compound & symmetry & case & method & calculated electronic band gap [eV] & measured \\
\hline
MgBiSbF$_{8}$ & Cm, monoclinic & - & rVV10 & 4.2 & - \\
Ca$_{2}$GeI$_{6}$ & R-3m, rhombohedral & - & r2SCAN+rVV10 & 2.2 & - \\
SrMgAg & I4/mmm, tetragonal & - & GGA-PBEsol & 0.0 & - \\
YC & Cmcm, orthorhombic & in the YB lattice & HSE03 & 0.0 & - \\
Ni$_{5}$Al$_{3}$ & Cmmm, orthorhombic & ε$_{biax}$ = -1% in the (100) plane & HSE & 0.0 & - \\
ZnSiPSb & Cc, monoclinic & ε$_{biax}$ = +1.5% in the (001) plane & GGA-PBEsol & 0.6 & - \\
TaO & P4/nmm, tetragonal & +1.2% axial strain in the [001] direction & rSCAN & 0.0 & - \\
CaTl$_{2}$I$_{4}$ & C2/m, monoclinic & under 2 GPa & DFT-LDA & 2.3 & - \\
SnSe2 & I-42d & - & DD-RSH-CAM & 2.7 & SnSe2 (P-3m1): band gap = 1.23 eV (piezoreflectance and absorption) \\
Ga$_{3}$Al$_{2}$Bi$_{4}$Sb & P1, triclinic & - & HSE & 0.0 & - \\
SrCaLi & P4/nmm, tetragonal & - & HSE & 0.0 & - \\
CaLaAgSeTe$_{2}$ & Cmcm, orthorhombic & in the SrLaAgSeTe$_{2}$ lattice & HISS+SOC & 1.7 & - \\
Se$_{2}$I$_{2}$BrCl & P1, triclinic & - & r2SCANh & 1.6 & - \\
TaNbWMn & Imm2, orthorhombic & - & GGA-PBEsol & 0.0 & - \\
Bi4O7 & P-1 & - & DD-r2SCANH & 2.6 & band gap = 1.89 eV (optical gap quoted from earlier work) \\
Na$_{3}$Ba$_{2}$CaP$_{2}$As & Amm2, orthorhombic & - & HISS & 2.1 & - \\
LaLuY$_{2}$O$_{6}$ & Pm, monoclinic & +1% axial strain in the [100] direction & WC & 3.9 & - \\
AuAs & P4/nmm & - & DFT-LDA & 0.0 & - \\
AlSnTe3 & P-31m & -2% biaxial strain in the (0001) plane & r²SCAN & 0.9 & - \\
CsRbHCl & R3m & +1.6% biaxial strain in the (0001) plane, other dimensions held & DFT-LDA & 3.1 & - \\
LiOsCl6 & P-1 & - & HSE & 1.8 & - \\
NbAuLi & Cmme, orthorhombic & in the NbAuAg lattice & optB88-vdW & 0.0 & - \\
CoPtNi & Imm2 & - & HSE & 0.0 & - \\
In$_{2}$Ti$_{2}$O$_{7}$ & C2/m, monoclinic & ε$_{biax}$ = -3% in the (001) plane & GGA-PBEsol & 3.1 & - \\
AgCuIn2Te4 & I-42m & +1% biaxial strain in the (001) plane & r²SCAN & 0.2 & - \\
MgLu$_{2}$SiO$_{6}$ & R-3, rhombohedral & - & GGA-PBEsol & 5.1 & - \\
LaAgOS & Cmme, orthorhombic & in the LaAuOS lattice & HSE & 2.5 & - \\
Cu$_{2}$GaAlTe$_{4}$ & I-42m, tetragonal & - & HISS+SOC & 1.1 & Cu2GaAlTe4 (alloy, I-42d): band gap = 1.42 eV (nanostructure) \\
SiGe & Imm2 & - & LC-ωPBE & 4.8 & Si0.5Ge0.5 (alloy, amorphous): optical gap = 1.45 eV (film, hydrogenated a-Si,Ge:H, about 50 at.% Ge, glow discharge, Tauc plot) \\
Ba$_{3}$SrPb$_{2}$S$_{8}$ & C2, monoclinic & in the Ba$_{3}$SrSn$_{2}$S$_{8}$ lattice & HSE & 2.6 & - \\
Li3ReO4 & I-42m & at 10 GPa & SCAN & 0.7 & - \\
Co$_{2}$In$_{2}$Ge & P-3m1, trigonal & - & PBEsol+DMFT & 0.0 & - \\